DFT results

PBEsol gives Al4N2PAs in R3m, No. 160 (biaxial ε∥ = +2.4%, (11-20) plane) an average volume per atom of 15.8 A^3/atom.
HSE12s gives Au4Ag2Cd3 in C2/m, No. 12 (-2.4% biaxial strain parallel to (010), zero out-of-plane strain) a mean density of states in a window of roughly ±0.2 eV centred on EF of 0.243 states/eV per atom, an E_strain of 16.88 meV atom⁻¹ and an avg. in-plane stress (+ = tension) of -6.585 GPa.
PET-OMat-S (machine-learned potential) predicts that CaGeTe2 in Fd-3m, No. 227 has an average volume per atom of 30.3 A^3/atom.
HSE06 predicts that Gd3NbO7 in C2221, No. 20 ([010], [100] shear strain component = +3%) has a maximum local spin moment of 6.845 Bohr magnetons.
LAK gives W2CoAl3 in R-3m, No. 166 a mean density of states in a window of roughly ±0.2 eV centred on EF of 0.274 states/eV per atom.
HSE06 gives YNi2In in P63/mmc, No. 194 a calculated band gap of 0.00 eV.
r2SCAN predicts that Pb3CdSe4 in P4/mmm, No. 123 (biaxial ε∥ = -2%, (100) plane) has an average volume per atom of 27.4 A^3/atom.
HSE06 predicts that Mn3HgS2Se2 in R3m, No. 160 has a net spin moment of 1.87 μB per atom.
HSE06 predicts that Sn2Cd3S3Se2 in Imm2, No. 44 has a formation energy from the elements of -0.44 eV per atom.
r2SCAN predicts that WAs2 in C2/m (+2.4% biaxial strain in the (001) plane, other dimensions held) has an average nearest-neighbor distance ⟨dNN⟩ of 2.590 Å, a minimum distance from As to its nearest neighbors of 2.508 Å and a longest As bond length in the first coordination shell of 3.028 Å.
HSE12 predicts that NdCuGa3 in I4mm has an average volume per atom of 18.5 A^3/atom. In the lab, it shows a volume of 18.29 Å³/atom (200 K, diffraction).
MACE-MPA-0 (machine-learned potential) predicts that SiP2O7 in P63/m, No. 176 (biaxial ε∥ = -1%, (0001) plane) has an average volume per atom of 11.8 A^3/atom. When unstrained SiP2O7 (P21/c) is measured, the volume is 11.01 Å³/atom (diffraction).
vdW-DF-cx predicts that Na2TeCl4Br2 in I4/mmm, No. 139 has an average volume per atom of 29.3 A^3/atom.
BEEF-vdW predicts that ε1-Cu3Ge in Pmmn (+2% biaxial strain in the (001) plane) has a mean density of states in a window of roughly ±0.2 eV centred on EF of 0.260 states/eV per atom.
PET-OMAD-S (machine-learned potential) predicts that orthorhombic-I HfO2 ([001], [010] shear strain component = +1.5%) has an E_strain of 1.031 meV atom⁻¹ and a shear stress σs of 2.014 GPa.
PET-OMat-S (machine-learned potential) predicts that gamma′-TiCo3 (biaxial ε∥ = +3%, (110) plane) has an E_strain of 20.78 meV atom⁻¹ and an avg. in-plane stress (+ = tension) of 8.940 GPa.
r2SCAN predicts that Ag2Se in Cmcm, No. 63 has a calculated minimum direct band gap of 0.909 eV. In the lab, Ag2Se (P212121) shows a band gap of 0.2 eV (polycrystal).
MACE-MPA-0 (machine-learned potential) gives CdHgZn3Se5 in R3m, No. 160 a formation energy from the elements of -0.58 eV per atom.
r2SCAN gives ZrRhAl5 in P4/mmm, No. 123 a bulk modulus K of 123 GPa.
HSE06 gives CsRbSn2O3 in R-3m, No. 166 a formation energy from the elements of -1.44 eV per atom.
HSE06 gives Mn2Te in Cmcm, No. 63 (remark: not the ground state) a calculated band gap of 0.00 eV.
r2SCAN predicts that Ti3WC2N2 in R-3m, No. 166 has a formation energy from the elements of -1.26 eV per atom.
LDA predicts that SnGeSeTe in Pm (-1.5% biaxial strain in the (001) plane) has an E_strain of 2.320 meV atom⁻¹ and an avg. in-plane stress (+ = tension) of -0.937 GPa.
r2SCAN gives CSi5 in C222 (+4.5% biaxial strain in the (010) plane) a lattice parameter a of 5.288 Å, a length of lattice vector b of 14.62 Å, a unit-cell edge length c of 5.347 Å, a crystallographic density Dx of 2.449 g cm⁻³, an average nearest-neighbor distance ⟨dNN⟩ of 2.143 Å and a minimum distance from Si to its nearest neighbors of 2.037 Å.